First-principles data

ZrNbCN in P3m1 by r²SCAN → cell parameter a 3.140 Å, unit-cell edge length c 5.464 Å
titanium vanadium oxide (Ti₂VO₅) in C2/c, substitutional Hf impurity at the Ti site, 1 in 8 by r²SCAN → cell parameter a 10.21 Å, length of lattice vector b 5.065 Å, unit-cell edge length c 7.132 Å, mean distance between the dopant and its 6 nearest neighbours 2.084 Å, relative variation of the volume per atom 1.920 %
Zr-Pd-In compound ZrPdIn₂ in P4/mmm, substitutional Ga impurity at the In site, 1 in 16 by r²SCAN → cell parameter a 3.218 Å, unit-cell edge length c 7.518 Å, mean distance between the dopant and its 13 nearest neighbours 3.021 Å, relative variation of the volume per atom -0.929 %
strontium lutetium copper selenide (SrLuCuSe₃) in Cmcm, substitutional P impurity at the Se site (5-fold site), 1 in 18 by r²SCAN → cell parameter a 4.026 Å, length of lattice vector b 13.59 Å, unit-cell edge length c 10.45 Å, d_avg (doped site to nearest atom) 2.278 Å, relative variation of the volume per atom 0.092 %
GeSeTe in Pmm2 by r2SCAN+D3(BJ) → cell parameter a 3.703 Å, length of lattice vector b 3.933 Å, unit-cell edge length c 5.897 Å, crystal density 5.398 g/cm³, avg. NN distance rNN 2.472 Å, mean interlayer spacing ⟨d⟩ 5.897 Å [lab value: GeSeTe (β): density 5.2 g/cm³ (phase obtained by shock compression)]
magnesium copper antimonide (MgCuSb) in Cmc2₁ by r²SCAN → cell parameter a 4.340 Å, length of lattice vector b 7.515 Å, unit-cell edge length c 7.180 Å
Zn₄B₆O₁₃ in I4̄3m by r²SCAN → cell parameter a 7.463 Å [lab value: a = 7.473 Å (140 K, diffraction)]
zirconium palladium oxide (ZrPd₂O₆) in P3̄1m by r²SCAN → cell parameter a 5.092 Å, unit-cell edge length c 4.531 Å
In₂SiO in Fdd2 by r²SCAN → cell parameter a 7.698 Å, length of lattice vector b 7.699 Å, unit-cell edge length c 11.49 Å, crystal density 5.338 g/cm³, avg. NN distance rNN 2.337 Å, average distance between Si and its 4 nearest neighbours 2.561 Å
SnGe3Si10 in R3m, In substituting for Ge (site 2 of 3), 1 in 9 by r²SCAN → cell parameter a 3.936 Å, unit-cell edge length c 68.25 Å, mean distance between the dopant and its 4 nearest neighbours 2.539 Å, relative variation of the volume per atom 1.090 %
Nb-Au compound Nb₃Au₂ in I4/mmm, substitutional Pt impurity at the Nb site (next to 2 Au and 12 Nb), 1 in 15 by r²SCAN → cell parameter a 3.381 Å, unit-cell edge length c 15.34 Å, mean distance between the dopant and its 14 nearest neighbours 3.028 Å, relative variation of the volume per atom -0.868 %
La-Pd-Cu compound La₂PdCu in Amm2 by r²SCAN → cell parameter a 4.638 Å, length of lattice vector b 3.980 Å, unit-cell edge length c 11.05 Å, crystal density 7.291 g/cm³, avg. NN distance rNN 2.957 Å, minimum interatomic distance 2.852 Å
Ag3PSe4 in Pmn21, Cr substituting for P, 1 in 4 by r²SCAN → cell parameter a 7.979 Å, length of lattice vector b 7.312 Å, unit-cell edge length c 6.700 Å, mean distance between the dopant and its 4 nearest neighbours 2.304 Å, relative variation of the volume per atom 0.240 %
Y2Pt in Pnma, Al substituting for Pt, 1 in 8 by r²SCAN → cell parameter a 7.165 Å, length of lattice vector b 4.815 Å, unit-cell edge length c 8.859 Å, mean distance between the dopant and its 7 nearest neighbours 3.083 Å, relative variation of the volume per atom 1.147 %
MnP-type PdSi in Pnma, Cd substituting for Pd, 1 in 16 by r²SCAN → cell parameter a 5.611 Å, length of lattice vector b 3.459 Å, unit-cell edge length c 6.189 Å, mean distance between the dopant and its 10 nearest neighbours 2.757 Å, relative variation of the volume per atom 1.742 %
hexagonal YGaO₃ in P6₃cm, substitutional Hg impurity at the Ga site, 1 in 6 by r²SCAN → cell parameter a 6.129 Å, unit-cell edge length c 11.69 Å, mean distance between the dopant and its 5 nearest neighbours 2.226 Å, relative variation of the volume per atom 3.144 %
Bi2SSeI2, Te substituting for I (site 2 of 2) in a sheet, 1 in 12 by HSE → cell parameter a 4.235 Å, length of lattice vector b 7.426 Å, thickness excluding van der Waals radii 4.029 Å, mean distance between the dopant and its 3 nearest neighbours 3.116 Å, relative change in area per atom -0.177 %
bismuth tantalum oxide (BiTaO₄) in P1̄, substitutional Ge impurity at the Ta site (site 1 of 2), 1 in 4 by HSE → cell parameter a 5.455 Å, length of lattice vector b 7.606 Å, unit-cell edge length c 7.694 Å, mean distance between the dopant and its 6 nearest neighbours 1.911 Å, relative variation of the volume per atom -4.869 %
barium magnesium iron oxide (Ba₃MgFe₂O₉) in P3̄m1, substitutional Mn impurity at the Fe site, 1 in 6 by r²SCAN → cell parameter a 5.588 Å, unit-cell edge length c 6.869 Å, mean distance between the dopant and its 6 nearest neighbours 1.965 Å, relative variation of the volume per atom 0.690 %
Ge₁₁Si in Pm, substitutional As impurity at the Si site, 1 in 4 by r²SCAN → cell parameter a 6.965 Å, length of lattice vector b 4.009 Å, unit-cell edge length c 9.824 Å, mean distance between the dopant and its 4 nearest neighbours 2.514 Å, relative variation of the volume per atom 1.393 %
MgLaRhSi2 in I-4m2 by r²SCAN → cell parameter a 4.168 Å, unit-cell edge length c 10.85 Å, crystal density 5.676 g/cm³, avg. NN distance rNN 2.637 Å, minimum interatomic distance 2.431 Å
ω-Ti, substitutional Li (14-fold site), 5.56% Li by r²SCAN → cell parameter a 4.541 Å, unit-cell edge length c 2.833 Å, mean distance between the dopant and its 14 nearest neighbours 2.983 Å, relative variation of the volume per atom -0.893 %
ZrTiSb2 in P21 by r²SCAN → cell parameter a 5.542 Å, length of lattice vector b 5.554 Å, unit-cell edge length c 5.545 Å
CoSb2O3Br2, Pb substituting for Sb in a sheet, 25% Pb by r²SCAN (remark: not the ground state) → cell parameter a 5.175 Å, length of lattice vector b 8.318 Å, thickness excluding van der Waals radii 6.128 Å, mean distance between the dopant and its 3 nearest neighbours 2.383 Å, relative change in area per atom 0.597 %
Nb, slab cut parallel to the (001) plane, about 14 Å thick by GGA-PBEsol → cell parameter a 2.846 Å, length of lattice vector b 5.259 Å, avg. NN distance rNN 2.723 Å, thickness excluding van der Waals radii 11.65 Å
Mg-Y-Ag compound Mg₈YAg₄ in C2/m by r²SCAN → cell parameter a 11.22 Å, length of lattice vector b 9.744 Å, unit-cell edge length c 5.633 Å
lanthanum vanadium nitride (LaVN₂) in P3₁21 by GGA-PBEsol → cell parameter a 5.532 Å, unit-cell edge length c 6.575 Å, crystal density 6.229 g/cm³, avg. NN distance rNN 2.024 Å, minimum interatomic distance 1.833 Å
Cu₂GeSSe₂ in Cm, substitutional Ga impurity at the Ge site, 1 in 5 by r²SCAN → cell parameter a 6.697 Å, length of lattice vector b 11.60 Å, unit-cell edge length c 3.836 Å, mean distance between the dopant and its 4 nearest neighbours 2.388 Å, relative variation of the volume per atom -0.479 %
zinc indium aluminum telluride (ZnInAlTe₄) in I4̄ by HSE → cell parameter a 6.207 Å, unit-cell edge length c 11.97 Å
Zr3TiWSi3 in P-6c2, Nb substituting for Ti, 1 in 4 by r²SCAN → cell parameter a 7.763 Å, unit-cell edge length c 5.287 Å, mean distance between the dopant and its 8 nearest neighbours 2.711 Å, relative variation of the volume per atom 0.284 %
calcium zirconium manganese silicide (CaZrMn₄Si₄) in P4/mmm by r²SCAN → cell parameter a 3.819 Å, unit-cell edge length c 10.52 Å
FeSi2 in P4/mmm, In substituting for Si, 1 in 16 by r²SCAN → cell parameter a 2.702 Å, unit-cell edge length c 5.192 Å, mean distance between the dopant and its 5 nearest neighbours 2.550 Å, relative variation of the volume per atom 3.297 %